Simulation summary

Task: estimate the SevenNet-0 (machine-learned potential) result for intermetallic Sc2ZrPdPt2 in #15 (+2% biaxial strain in the (001) plane).
Answer: atomic volume 20 Å³/atom

Q: What does MACE-MPA-0 (machine-learned potential) give for intermetallic Ta2W3V4 in #164?
A: The atomic volume is 15 Å³/atom.

Task: estimate the DFT (LDA) result for rubidium mercury indium fluoride (RbHgInF6) in #149.
Answer: atomic volume 18 Å³/atom

Q: What does DFT (r2SCAN) give for Y2AgSn in Fm-3m?
A: The atomic volume is 25 Å³/atom.

Q: What does rMS-RPBEl give for intermetallic La2IrAg in #123?
A: The atomic volume is 25 Å³/atom.

Task: estimate the SevenNet-0 (machine-learned potential) result for bismuth niobium oxide (BiNbO4) in #36 (+1.5% uniaxial strain along [010]).
Answer: atomic volume 15 Å³/atom
Measurements on unstrained BiNbO4 (P-1) find a volume of 13.55 Å³/atom (diffraction).

Task: estimate the DFT (LDA) result for tantalum oxide (TaO) in #129 (+2.4% uniaxial strain along [001]).
Answer: atomic volume 11 Å³/atom
Experimentally, unstrained TaO (Fm-3m) has a volume of 10.81 Å³/atom (diffraction).

Task: estimate the DFT-PBEsol result for zinc-blende ZnSe in F-43m (+2% biaxial strain in the (110) plane).
Answer: atomic volume 23 Å³/atom
When unstrained ZnSe (F-43m) is measured, the volume is 22.55 Å³/atom (diffraction).

Task: estimate the r²SCAN+rVV10 result for At2Pb in #186 (+2.4% uniaxial strain along [11-20]).
Answer: atomic volume 45 Å³/atom

Q: What does PET-MAD-S 1.6+D3(BJ) (machine-learned potential) give for Cu3SSe3Ta in #160?
A: The atomic volume is 22 Å³/atom.

Q: What does hybrid DFT (HSE06) give for ScInSe2 in P63/mmc (-2% biaxial strain in the (0001) plane)?
A: The atomic volume is 25 Å³/atom.

Task: estimate the PET-MAD-S 1.6 (machine-learned potential) result for ordered Mg0.5Cd0.5S0.5Se0.5 in #26.
Answer: atomic volume 26 Å³/atom

Q: What does DFT (r2SCAN) give for potassium thallium lead chloride (KTlPb2Cl6) in #146?
A: The atomic volume is 33 Å³/atom.

Task: estimate the hybrid DFT (HSE06) result for cubic Al3Ti (+1% uniaxial strain along [110]).
Answer: atomic volume 16 Å³/atom

Q: What does vdW-DF3-opt2 give for ruthenium oxide (Ru2O3) in #71?
A: The atomic volume is 11 Å³/atom.

Task: estimate the mBEEF result for Ti2MoRu in Fm-3m.
Answer: atomic volume 15 Å³/atom

Task: estimate the r²SCAN+D3(BJ) result for STe5Zn6 in #8.
Answer: atomic volume 27 Å³/atom

Task: estimate the PET-OMat-S (machine-learned potential) result for CdAg in R-3m.
Answer: atomic volume 20 Å³/atom
Experiment gives CdAg (Pm-3m) a volume of 18.46 Å³/atom (diffraction).

Q: What does DFT (r2SCAN) give for AgGaO8Se2 in #12?
A: The atomic volume is 13 Å³/atom.

Task: estimate the AM05 result for ScZn3 in P63/mmc.
Answer: atomic volume 16 Å³/atom

Task: estimate the DFT-PBEsol result for ScInAu2O6 in P2/m.
Answer: atomic volume 13 Å³/atom

Task: estimate the DFT-PBEsol result for WRuCo2 in P4/mmm.
Answer: atomic volume 12 Å³/atom

Q: What does DFT-PBEsol give for CTi2 in #164?
A: The atomic volume is 13 Å³/atom.

Task: estimate the PET-MAD-S 1.6 (machine-learned potential) result for hafnium niobium tantalum germanide (HfNbTa2Ge2) in #63 (at 2.5 GPa).
Answer: atomic volume 17 Å³/atom